Simulation summary

B2 ScIr (space group Pm-3m) was studied in DFT (r2SCAN), where its formation energy equals -1.12 eV/atom. As measured, ScIr (Pm-3m) has a formation enthalpy of -180 kJ/mol (give or take 0.031, by direct synthesis calorimetry). Within r²SCAN+rVV10, tetragonal Cu₂BeSnS₄ (space group #121) is found to have a formation energy of -0.62 eV/atom. LiInS2 (space group Pna21) was studied in DFT (r2SCAN), where its formation energy equals -1.14 eV/atom. tetragonal KAg₂Te₂ (space group #139) was studied in r²SCAN+rVV10, where its formation energy equals -0.46 eV/atom. Within DFT (r2SCAN), tetragonal Sr₂Ca₂Sb₂O (space group #139) is found to have a formation energy of -1.90 eV/atom. LN-type zinc metastannate was studied in DFT (r2SCAN), where its formation energy equals -1.74 eV/atom. Within r²SCAN+rVV10, orthorhombic ordered HgTe₀.₂₅S₀.₇₅ (space group #31) is found to have a formation energy of -0.18 eV/atom. Within DFT (r2SCAN), monoclinic Ca₅Al₂Si₃O₁₄ (space group #15) is found to have a formation energy of -3.26 eV/atom. rhombohedral Sr₂Ca(PO₄)₂ (space group #166) was studied in DFT (r2SCAN), where its formation energy equals -3.14 eV/atom. Within DFT (PBEsol), orthorhombic IrGe (space group #62) is found to have a formation energy of -0.33 eV/atom. In the lab, it shows a formation enthalpy of -66.2 kJ/mol (by direct synthesis calorimetry). Within DFT (r2SCAN), monoclinic CoTeO₄ (space group #14) is found to have a formation energy of -1.16 eV/atom. Within DFT (r2SCAN), CaCoSi2 (space group P21/m) is found to have a formation energy of -0.53 eV/atom.